Simulation summary

When NbMoS₃Se [P3m1, no. 156] (+1.2% isotropic strain within the (10-10) plane) is calculated with rev-vdW-DF2, the density of states N(E) averaged over approximately E_F ± 0.2 eV is 0.470 states/eV per atom, the strain energy is 1.656 meV per atom and the average in-plane stress (tensile positive) is 1.320 GPa.
When RuCoSi4 [R-3m] is calculated with SCAN, the density of states N(E) averaged over approximately E_F ± 0.2 eV is 0.278 states/eV per atom.
We ran DFT-PBEsol on W₂RhCo₅ [Amm2, no. 38] (+1% isotropic strain within the (100) plane) and found that its density of states N(E) averaged over approximately E_F ± 0.2 eV is 0.699 states/eV per atom, its spin polarization ratio near the Fermi energy is -14.00 %, its highest spin moment of any atom is 0.445 μB and its average in-plane stress (tensile positive) is 5.750 GPa.
We ran DFT (r2SCAN) on SnV₄Ge₅ [I-4, no. 82] (fixed SnSi₄Ge₅ cell) and found that its density of states N(E) averaged over approximately E_F ± 0.2 eV is 0.617 states/eV per atom.
We ran DFT (r2SCAN) on SnSi₂ [P-3m1, no. 164] and found that its density of states N(E) averaged over approximately E_F ± 0.2 eV is 0.275 states/eV per atom.
We ran r2SCAN+SOC on Li₂AuBi [F-43m, no. 216] and found that its density of states N(E) averaged over approximately E_F ± 0.2 eV is 0.076 states/eV per atom.
We ran DFT (r2SCAN) on L10 NiFe [P4/mmm, no. 123] (at 9 GPa) and found that its density of states N(E) averaged over approximately E_F ± 0.2 eV is 0.554 states/eV per atom, its average band velocity magnitude at E_F is 5.541 10⁵ m/s, its spin polarization ratio near the Fermi energy is -54.44 % and its highest spin moment of any atom is 2.857 μB. When NiFe (alloy, Fm-3m) at ambient pressure is measured, the ordered moment is 2.6 μB (for Fe, neutron diffuse scattering).
When an ultrathin sheet of HfZr₂Se₅Te is calculated with PW91 (remark: doubtful), the density of states N(E) averaged over approximately E_F ± 0.2 eV is 0.138 states/eV per atom.
We ran LAK on GeSi2C2Sn [Imm2] (at 6 GPa) and found that its density of states N(E) averaged over approximately E_F ± 0.2 eV is 0.233 states/eV per atom.
When Sr₂RuSnO₆ [I4/m, no. 87] is calculated with DFT-PBE, the density of states N(E) averaged over approximately E_F ± 0.2 eV is 0.482 states/eV per atom, the spin polarization ratio near the Fermi energy is -99.86 % and the highest spin moment of any atom is 1.327 μB.
We ran rev-vdW-DF2 on AuIn₂Sn₂Sb [R3m, no. 160] (+1.2% isotropic strain within the (0001) plane) and found that its density of states N(E) averaged over approximately E_F ± 0.2 eV is 0.470 states/eV per atom and its average in-plane stress (tensile positive) is 0.390 GPa.
We ran DFT-PBE on palladium [Fm-3m, no. 225] and found that its density of states N(E) averaged over approximately E_F ± 0.2 eV is 2.257 states/eV per atom, its average band velocity magnitude at E_F is 2.734 10⁵ m/s, its arithmetic mean of the Voigt and Reuss shear moduli is 45.23 GPa, its Young's modulus (Voigt–Reuss–Hill average) is 124.5 GPa, its stiffness matrix element C11 is 200.9 GPa and its stiffness matrix element C12 is 150.5 GPa. Experiment gives it a shear modulus of 44.1 GPa (polycrystal, 293 K), a Young's modulus of 117 GPa (fcc), a C11 of 227 GPa (fcc, 300 K) and a C12 of 176 GPa (cubic, single crystal).
When V2InC [P63/mmc] is calculated with WC, the density of states N(E) averaged over approximately E_F ± 0.2 eV is 0.643 states/eV per atom.
We ran DFT-PBE on Zr₂CSi [R-3m, no. 166] and found that its density of states N(E) averaged over approximately E_F ± 0.2 eV is 0.363 states/eV per atom and its average band velocity magnitude at E_F is 5.537 10⁵ m/s.
We ran DFT-PBEsol on NiCu [Pm-3m, no. 221] (at 12 GPa) (remark: doubtful) and found that its density of states N(E) averaged over approximately E_F ± 0.2 eV is 1.195 states/eV per atom and its spin polarization ratio near the Fermi energy is -44.47 %.
We ran DFT-PBE on Si₃C₂ [Imm2, no. 44] and found that its density of states N(E) averaged over approximately E_F ± 0.2 eV is 0.138 states/eV per atom.
When Ni₂NCl [P-4m2, no. 115] is calculated with DFT-PBE, the density of states N(E) averaged over approximately E_F ± 0.2 eV is 0.511 states/eV per atom and the average band velocity magnitude at E_F is 1.418 10⁵ m/s.
We ran DFT (r2SCAN) on HfW₂CN₂ [P3m1, no. 156] (at 6 GPa) and found that its density of states N(E) averaged over approximately E_F ± 0.2 eV is 0.403 states/eV per atom.
We ran DFT-PBE on IrAl₂ [P4/mmm, no. 123] and found that its density of states N(E) averaged over approximately E_F ± 0.2 eV is 0.322 states/eV per atom and its average band velocity magnitude at E_F is 8.477 10⁵ m/s.
We ran rSCAN on rock-salt SiC [Fm-3m] and found that its density of states N(E) averaged over approximately E_F ± 0.2 eV is 0.136 states/eV per atom.
When NaLaRu₂O₆ [Amm2, no. 38] (+1% isotropic strain within the (001) plane) is calculated with DFT-PBEsol, the density of states N(E) averaged over approximately E_F ± 0.2 eV is 0.614 states/eV per atom, the spin polarization ratio near the Fermi energy is -6.64 % and the highest spin moment of any atom is 0.330 μB.
When Pt₂Ge [P6₃/mmc, no. 194] is calculated with SCAN, the density of states N(E) averaged over approximately E_F ± 0.2 eV is 0.477 states/eV per atom.
We ran DFT-PBEsol on yttrium monoselenide [Fm-3m, no. 225] (fixed YTe cell) and found that its density of states N(E) averaged over approximately E_F ± 0.2 eV is 0.657 states/eV per atom and its average band velocity magnitude at E_F is 6.702 10⁵ m/s.
When ReMoS2Te2 [P3m1] (-1% biaxial strain in the (0001) plane) is calculated with DFT (LDA), the density of states N(E) averaged over approximately E_F ± 0.2 eV is 0.401 states/eV per atom.
We ran PBE+D3(BJ) on NbPtSe₄ [P2/m, no. 10] (at 6 GPa) and found that its density of states N(E) averaged over approximately E_F ± 0.2 eV is 0.664 states/eV per atom.
When Ta₃Al₅ [Pmmm, no. 47] ([010], [001] shear strain component = +4.5%) is calculated with DFT (r2SCAN), the density of states N(E) averaged over approximately E_F ± 0.2 eV is 0.448 states/eV per atom, the strain energy is 10.35 meV per atom and the shear stress τ is 4.560 GPa.
When Fe₄CoPt₅ [P4/mmm, no. 123] (under uniaxial strain of -0.75% in the [100] direction) is calculated with DFT-PBEsol, the density of states N(E) averaged over approximately E_F ± 0.2 eV is 0.734 states/eV per atom, the spin polarization ratio near the Fermi energy is -41.66 %, the highest spin moment of any atom is 2.871 μB and the σ_uniaxial (tensile > 0) is -3.023 GPa.
When Ba₂TaSnO₆ [P4/mmm, no. 123] (fixed Pb₂TaSnO₆ cell) is calculated with DFT-PBE, the density of states N(E) averaged over approximately E_F ± 0.2 eV is 0.086 states/eV per atom.
When HfZrAlN₃ [P3m1, no. 156] is calculated with DFT-PBE, the density of states N(E) averaged over approximately E_F ± 0.2 eV is 0.169 states/eV per atom.
When SnGeO₂Se₂ [Cmmm, no. 65] is calculated with MS2, the density of states N(E) averaged over approximately E_F ± 0.2 eV is 0.395 states/eV per atom.
We ran SCAN on δ-titanium mononitride and found that its density of states N(E) averaged over approximately E_F ± 0.2 eV is 0.403 states/eV per atom and its average band velocity magnitude at E_F is 7.381 10⁵ m/s.
We ran AM05 on WMo2 [Fmmm] and found that its density of states N(E) averaged over approximately E_F ± 0.2 eV is 0.532 states/eV per atom and its average band velocity magnitude at E_F is 7.822 10⁵ m/s.